Calculated properties

At the LDA level, substitutional germanium on the indium site (GeIn) (3-fold site) in In5GaN3As3 [P31m, No. 157] (Ge doping level: 20%) shows a unit cell dimension a of 6.474 Å, a c-axis lattice parameter of 6.475 Å, an average distance from the impurity site to the 3 nearest atoms of 2.422 Å and a per-atom volume change ΔV/V0 of -1.169 %.
According to r2SCAN, C14 Laves phase TaCo2(10-10) (slab thickness = 12.2 Å) has a specific surface energy of 2.99 J m⁻².
At the PBEsol level, a sheet of Bi2TeSSe shows an enthalpy of formation of -0.27 eV per atom.
At the PBEsol level, substitutional phosphorus on the selenium site (PSe) in Li2Mg3As2Se [P4/mmm, No. 123] (site fraction 1/4) shows a substitutional energy of 1.49 eV.
According to r²SCANh, GeHf5N8 [I-4, No. 82] has a calculated largest spacing between adjacent energy levels near the Fermi level of 2.821 eV and a calculated occupied-unoccupied gap of 2.821 eV.
At the r2SCAN level, Mg2La12InPb [P1] shows an enthalpy of formation of -0.21 eV per atom.
According to PBE, a (0001) film of TaSi2 (about 9 Å thick, with Al for the outermost Si) has a DOS within ~0.2 eV of EF of 0.535 states/eV per atom.
According to PBEsol, CdGa2S4 [C2] has a calculated energy band gap of 2.18 eV. When CdGa2S4 (I-4) is measured, the band gap is 3.44 eV (single crystal, photoelectric measurements).
According to PBE, GeSi2N4 [Cc] has a unit cell dimension a of 6.577 Å, a cell length b of 9.393 Å, a c-axis lattice parameter of 5.721 Å, a crystal density of 4.239 g/cm3, a mean nearest-neighbour (NN) spacing of 1.762 Å and a β angle of the conventional unit cell of 125.0 deg.
According to PBE, PtHgPb4(100) [I422, No. 97] (slab thickness = 11.3 Å) has a mean nearest-neighbour (NN) spacing of 2.946 Å, a slab thickness between the outermost nuclei of 9.442 Å and a min. internuclear distance of 2.846 Å.
According to PBE, Ga3AlO6 [R3, No. 146] has a calculated largest spacing between adjacent energy levels near the Fermi level of 3.474 eV and a calculated occupied-unoccupied gap of 3.474 eV. Experimentally, Al0.5Ga1.5O3 (alloy, monoclinic beta, C2/m) has a band gap of 5.15 eV (film, XPS energy loss onset).
According to PW91, a 2D sheet of 2H-tungsten disulfide (3-layer-thick film) has an E_vac − E_VBM of 5.29 eV. As measured, WS2 (R3m) has an ionisation energy of 5.74 eV (film, 1 layer).
At the PBE level, a thin (100)-oriented layer of PdNiGeSi (film thickness ~8 Å, plane indexed on the ordered lattice, Ta replacing the outermost Ge atoms) shows a vacuum work function of 4.35 eV.
At the PBEsol level, PbSiGe2(11-20) [R3m, No. 160] (slab thickness = 6.3 Å) shows a vacuum work function of 4.71 eV.
At the AM05 level, the neutral zirconium vacancy (VZr) in Hf2Zr2C3N [R-3m, No. 166] (32-atom cell, μi = μi(pure element)) (remark: doubtful: it includes the strain energy of another functional's geometry) shows an energy of formation of 9.29 eV.
According to PBEsol, wurtzite-derived zinc silicon nitride has a unit cell dimension a of 5.240 Å, a cell length b of 6.241 Å, a c-axis lattice parameter of 5.029 Å, a crystal density of 4.906 g/cm3, a mean nearest-neighbour (NN) spacing of 1.815 Å and a min. internuclear distance of 1.741 Å. As measured, it has a = 5.246, b = 6.28, c = 5.022 Å (powder XRD, on the paper's own axes).
At the r2SCAN level, the neutral thorium vacancy (VTh) (20-fold site) in Th2Ni17 [P6_3/mmc, No. 194] (38 atoms/cell) shows a DOS within ~0.4 eV of EF of 1.096 states/eV per atom, a spin polarization around the Fermi energy of -67.22 %, a net spin magnetization integrated over the cell of 18.21 μB and a highest spin moment of any atom of 0.874 μB.
According to GFN1-xTB (tight binding), the neutral silicon vacancy (VSi) (site 2 of 4) in GeSi4 [Imma, No. 74] (30 atoms/cell) has a calculated occupied-unoccupied gap of 0.000 eV.
At the PBE level, Hf3CN2 [I4/mmm, No. 139] shows a DOS within ~0.4 eV of EF of 0.229 states/eV per atom.
At the PBE level, hcp aluminum shows a unit cell dimension a of 2.857 Å, a c-axis lattice parameter of 4.703 Å, a crystal density of 2.695 g/cm3, a mean nearest-neighbour (NN) spacing of 2.857 Å and a min. internuclear distance of 2.857 Å. When Al (Fm-3m) is measured, the density is 2707 kg/m³ (293 K).
According to PET-OMat-S (machine-learned potential), the (110) surface of vacancy-ordered double perovskite Cs2WCl6 [Fm-3m] (14.3 Å film) has a specific surface energy of 0.07 J m⁻².
According to AM05, O substituting for N (site 5 of 8) in W3Mo5N8 [P3m1] (4.17% O) has a DOS within ~0.4 eV of EF of 0.424 states/eV per atom.
According to r²SCAN+D3(BJ), Bi3SbS2TeSe3 [Cm] has a calculated minimum vertical band gap of 0.525 eV.
At the r2SCAN level, WMoN(11-20) [R3m, No. 160] (slab thickness = 7.2 Å) shows a vacuum work function of 4.18 eV.